DFT results

Q: What does PBEsol give for Cd1 Co1 F5 [Immm, no. 71] (shear strain of +2.4% between the [010] and [001] directions) (remark: doubtful: two programs disagree under PBEsol)?
A: The spin polarisation near the Fermi level is -86.25 %.

Task: estimate the evGW0@r2SCAN result for Pb5 S2 Se2 Te1 [C2/m, no. 12].
Answer: computed smallest direct gap 0.781 eV

Q: What does PBEsol+D3(BJ) give for Ba1 O4 Sr1 [C2/m, no. 12]?
A: The lowest optical phonon at the zone centre (negative if imaginary) is 52.99 cm⁻¹.

Q: What does r2SCAN give for ScCu3O6 [Cmmm]?
A: The volume is 10.2 Å³ per atom.

Q: What does rVV10 give for C14H8AgP6O2 [P-1, no. 2] (at a pressure of 3 GPa)?
A: The computed band gap is 0.00 eV.

Q: What does MACE-MPA-0 (machine-learned potential) give for Li1 O6 Zr3 [Cm, no. 8]?
A: The volume is 12.9 Å³ per atom.

Task: estimate the SevenNet-0 (machine-learned potential) result for BaMgIn3 [I-4m2] (-0.75% uniaxial strain along [100]).
Answer: volume 30.5 Å³ per atom

Task: estimate the r2SCAN result for Al3 Ni1 Y1 [Pnma, no. 62] (+1.5% uniaxial strain parallel to [010]).
Answer: lattice constant a 8.097 Å, lattice constant b 4.086 Å, lattice constant c 10.55 Å, density 4.347 g/cm³, mean distance to the nearest neighbour 2.523 Å and shortest distance from Y to its first shell of neighbours 3.026 Å
Experiment gives Al3 Ni1 Y1 (Pnma) a = 8.153 Å (polycrystal, X-ray powder diffraction, on the paper's own axes).

Task: estimate the MACE-MPA-0+D3(BJ) (machine-learned potential) result for Cl8 F3 H1 La4 [Imm2, no. 44].
Answer: volume 23.5 Å³ per atom

Q: What does optB88-vdW give for Sc2Al [P63/mmc] (-0.5% biaxial strain in the (10-10) plane)?
A: The density of states within about 0.2 eV of the Fermi level is 1.350 states/eV per atom.

Q: What does SCAN0 give for Ba3 In2 O6 [I4/mmm, no. 139] ((001)-plane biaxial strain: -1.6%) (remark: doubtful)?
A: The reflectance at 589 nm is 10.04 %.

Q: What does SevenNet-0 (machine-learned potential) give for Ca2TaIr4Si3 [P-4m2] (remark: without LO-TO splitting)?
A: The highest zone-center phonon frequency is 374 cm⁻¹.

Task: estimate the LDA result for C8H7BrSe2 [P-1, no. 2].
Answer: computed band gap 0.85 eV

Task: estimate the mBJ result for famatinite-type In3GaAs4 (-1.5% uniaxial strain parallel to [001]).
Answer: computed smallest direct gap 0.702 eV
As measured, unstrained In0.75Ga0.25As (alloy, F-43m) has a band gap of 0.57 eV (12 K, band-to-band photoluminescence peak).

Task: estimate the PBEsol result for Co1 Fe2 Mn3 [Cm, no. 8].
Answer: lattice constant a 8.821 Å, lattice constant b 2.756 Å, lattice constant c 5.560 Å, density 8.682 g/cm³, mean distance to the nearest neighbour 2.384 Å and β of the conventional cell 108.3 °

Task: estimate the PET-OMAD-S (machine-learned potential) result for As1 C2 Cd1 Nb4 [P-6m2, no. 187].
Answer: elastic constant C44 75.76 GPa, Poisson's ratio (Hill average) 0.286, longitudinal speed of sound in a polycrystal 5.537 km/s, transverse speed of sound in a polycrystal 3.031 km/s and elastic Debye temperature 409.7 K

Q: What does r2SCAN give for Cl1 F1 H8 P2 [F-43m, no. 216]?
A: The volume is 11.0 Å³ per atom.

Task: estimate the LDA result for Ba1 Ca2 N1 P1 [P4/mmm, no. 123].
Answer: formation energy -1.17 eV per atom

Q: What does WC give for Ir1 Mn1 Ni1 Ta1 [Pmmm, no. 47]?
A: The volume is 13.3 Å³ per atom.

Q: What does SevenNet-l3i5 (machine-learned potential) give for Co3 Fe1 Sc2 [P63/mmc, no. 194]?
A: The formation energy is -0.39 eV per atom.

Task: estimate the PBEsol result for C2 Ta1 Zr1 [P-3m1, no. 164].
Answer: elastic constant C33 526.1 GPa, elastic constant C44 233.0 GPa, Poisson's ratio (Hill average) 0.210, longitudinal speed of sound in a polycrystal 7.336 km/s, transverse speed of sound in a polycrystal 4.447 km/s and elastic Debye temperature 643.1 K

Q: What does LDA give for Ca1 Cd1 O4 Zn2 [P3m1, no. 156]?
A: The formation energy is -1.79 eV per atom.

Q: What does HSEsol give for oxygen difluoride [Pnma, no. 62]?
A: The computed band gap is 5.24 eV.

Q: What does rev-vdW-DF2 give for Hf1 S8 Ta1 Ti1 V1 [P2/m, no. 10]?
A: The formation energy is -1.33 eV per atom.